RPBE against the same mixture predicts that Li5DyS4 (space group R-3m) (compare: mixture) has an energy in RPBE above the mixture of its competing phases of 29 meV per atom. r2SCAN predicts that GdFe6Al6 (space group Immm) has a density of 5.86 g/cm³, an energy above competing phases of 3 meV/atom, a cohesive energy of 4.44 eV/atom and a states at Fermi level of 0.45 per eV per atom. r2SCAN gives KPd2P2 (space group I4/mmm) a formation energy of -0.49 eV per atom. r2SCAN gives K2CuF5 (space group P4/mmm) a volume of 16.3 Å³ per atom. PBE gives YF3 (space group Pnma) a magnetic moment of 0.00 μB per atom. PBE predicts that Rb3Au7 (space group Cmmm) has a formation energy of -0.28 eV per atom. r2SCAN predicts that KLi2Be3P3 (space group P63/mmc) has a density of 1.82 g/cm³, an energy above competing phases of 96 meV/atom, a cohesive energy of 3.39 eV/atom and a states at Fermi level of 0.13 per eV per atom. r2SCAN predicts that RuReO4 (space group P21) has a largest atomic moment of 0.28 μB, a magnetisation of 0.00 T, a size of the spin polarisation at Fermi level of 0.0 % and a lead of parallel spins over the best other order of -12 meV per magnetic atom. r2SCAN+U+rVV10 predicts that Rb2FeCl4 (space group I4/mmm) has a volume of 28.2 Å³ per atom. r2SCAN+rVV10 gives CrWF6 (space group R-3) a calculated band gap of 0.85 eV. PBE predicts that Ba2DySbO6 (space group Fm-3m) has a bulk modulus of 130 GPa. HSE06 predicts that InTeCl (space group Pnnm) has a calculated least direct gap of 2.57 eV and a calculated band gap with spin-orbit coupling of 2.32 eV. r2SCAN predicts that GeTa4O12 (space group I-4) has a density of 7.44 g/cm³, an energy above competing phases of 3 meV/atom and a cohesive energy of 6.97 eV/atom. PBE predicts that CsCr5Te6Se2 (space group C2/m) has a density of 5.89 g/cm³, an energy above competing phases of 4 meV/atom and a cohesive energy of 3.34 eV/atom. r2SCAN predicts that KTh2AsSe3 (space group Cc) has a magnetic moment of 0.00 μB per atom. In the lab, HfPt3 (P63/mmc) shows a volume of 15.83 Å³/atom (diffraction). BEEF-vdW predicts that L12 HfPt3 has a volume of 16.6 Å³ per atom. r2SCAN+U gives Sr2MnO2(BO3) (space group Ima2) a largest atomic moment of 3.30 μB, a magnetisation of 0.00 T and a lead of parallel spins over the best other order of -5 meV per magnetic atom. In experiments on NaFeF4 (P21/c), the volume is 12.99 Å³/atom (diffraction). r2SCAN+U predicts that NaFeF4 (space group R-3) has a volume of 13.2 Å³ per atom. r2SCAN predicts that orthorhombic perovskite CaCrO3 has a magnetic moment of 0.00 μB per atom. r2SCAN predicts that WCoSi (space group P4122) has a density of 12.41 g/cm³, a cohesive energy of 6.11 eV/atom and a states at Fermi level of 0.58 per eV per atom. In experiments on Mg6Cu16Si7 (Fm-3m), the density is 5.57 g/cm³ (Th6Mn23 type). r2SCAN+rVV10 predicts that Mg6Cu16Si7 (space group Fm-3m) has a density of 5.86 g/cm³, an energy above competing phases of -14 meV/atom, a cohesive energy of 4.01 eV/atom and a states at Fermi level of 0.19 per eV per atom. HSE06 predicts that BaBeTe2 (space group C2/c) has a calculated least direct gap of 2.62 eV. r2SCAN gives SrHg2ZnO4 (space group I4/mcm) a density of 7.85 g/cm³, an energy above competing phases of 55 meV/atom and a cohesive energy of 3.32 eV/atom. r2SCAN predicts that HfPdSb (space group Pnma) has a density of 11.64 g/cm³, an energy above competing phases of 117 meV/atom, a cohesive energy of 4.96 eV/atom and a states at Fermi level of 0.33 per eV per atom. HSE06 predicts that TlLu2Cl7 (space group R3) has a calculated least direct gap of 5.83 eV, a density of 4.53 g/cm³ and an energy above competing phases of 40 meV/atom. In experiments on MnWO4 (monoclinic, P2/c), the formation enthalpy is -1305 kJ/mol (298 K). r2SCAN+U gives MnWO4 (space group C2) a formation energy of -2.21 eV per atom. r2SCAN predicts that Cs4Ag2F11 (space group P4mm) (remark: the magnetic order is undecided) has a magnetic moment of 0.06 μB per atom. HSE06 predicts that LiSrAs (space group P213) has a calculated least direct gap of 2.25 eV. PBE predicts that CsCeCuS3 (space group Cmcm) has a volume of 27.6 Å³ per atom. r2SCAN predicts that CsRbK2Te6 (space group Pm) (non-spin-polarized) has a density of 4.35 g/cm³ and a cohesive energy of 2.54 eV/atom. r2SCAN predicts that Sr6La2NiC (space group P-3m1) (non-spin-polarized) has a density of 3.54 g/cm³, a cohesive energy of 3.12 eV/atom and a states at Fermi level of 0.905 per eV per atom. r2SCAN gives SrNb2O6 (space group Pbcn) a formation energy of -3.12 eV per atom.